Simulation summary

MgGeO₃ (magnesium metagermanate) [R3, rhombohedral], ε_biax = -3.6% in the (0001) plane by PET-OMAD-S+D3(BJ) (machine-learned potential) -> average volume per atom 9 Å³/atom [observed: unstrained MgGeO3 (C2/c): volume = 10.88 Å³/atom (293 K, diffraction)]
ordered NaZn₀.₅Cd₀.₅As [P4̄m2, tetragonal] by PBEsol -> average volume per atom 22 Å³/atom
β-HfBaP₂O₈ by r2SCAN -> average volume per atom 15 Å³/atom
Hg₃RhHf₂ [P4mm, tetragonal] by LDA -> average volume per atom 18 Å³/atom
Ga₄CuNi₅ [P4/mmm, tetragonal] by SOGGA -> average volume per atom 12 Å³/atom
ZrCu₂S₃ [P2₁/m, monoclinic] by rVV10 -> average volume per atom 20 Å³/atom
TaNb9 [P4/mmm], -1% biaxial strain in the (001) plane by MACE-MPA-0 (machine-learned potential) -> average volume per atom 18 Å³/atom
AlScCu₂O₄ [R3̄m, rhombohedral] by SevenNet-l3i5 (machine-learned potential) -> average volume per atom 12 Å³/atom
WMoNi2 [P4/mmm] by LDA -> average volume per atom 13 Å³/atom
InAl5P2As4 [P3m1], at 1.5 GPa by PET-OMAD-S (machine-learned potential) -> average volume per atom 22 Å³/atom
Ta₃Hf₂Cr₃C₈ [P2/m, monoclinic] by PBEsol -> average volume per atom 10 Å³/atom
Ga₂O₃ (gallium oxide) [P6₃/mmc, hexagonal] by LC-ωPBE -> average volume per atom 10 Å³/atom [observed: Ga2O3 (C2/m): volume = 10.44 Å³/atom (273 K, diffraction)]
HfMoO5 [Amm2], at 2 GPa by PBEsol -> average volume per atom 14 Å³/atom
ordered Sc₀.₅Ga₀.₅N [P3̄m1, trigonal] by PBEsol -> average volume per atom 10 Å³/atom
CuNpCsS₃ [Cmcm, orthorhombic], +3% [010] uniaxial strain by LDA -> average volume per atom 24 Å³/atom [observed: unstrained CuNpCsS3 (Cmcm): volume = 25.55 Å³/atom (100 K, diffraction)]
CrTe₂ (chromium ditelluride) [C2/m, monoclinic], moments aligned in the same direction by PBEsol -> average volume per atom 24 Å³/atom
SrAl2O4 [P21], -1.5% biaxial strain in the (100) plane by r2SCAN -> average volume per atom 13 Å³/atom [observed: unstrained SrAl2O4 (P21): volume = 13.71 Å³/atom (diffraction)]
AgBaCl₆ [R3̄m, rhombohedral] by PET-MAD-S 1.6 (machine-learned potential) -> average volume per atom 26 Å³/atom
A-type yttrium oxide [P3̄m1, trigonal], -1% [112̄0] uniaxial strain by PET-OMat-S+D3(BJ) (machine-learned potential) -> average volume per atom 13 Å³/atom [observed: unstrained Y2O3 (Ia-3): volume = 14.89 Å³/atom (diffraction)]
CSe₂ (carbon diselenide) [Pnma, orthorhombic], at 4 gigapascals by r2SCAN+D3(BJ) -> average volume per atom 23 Å³/atom
Tc₃Si₂Te₆ [P3̄1c, trigonal] by PBEsol -> average volume per atom 23 Å³/atom
GdBaO₆I [P312, trigonal] by SevenNet-0 (machine-learned potential) -> average volume per atom 18 Å³/atom
Zr4TaN4 [I4/m], +1% biaxial strain in the (001) plane by BEEF-vdW -> average volume per atom 13 Å³/atom
Ta8Si [I4/mmm] by r2SCAN -> average volume per atom 18 Å³/atom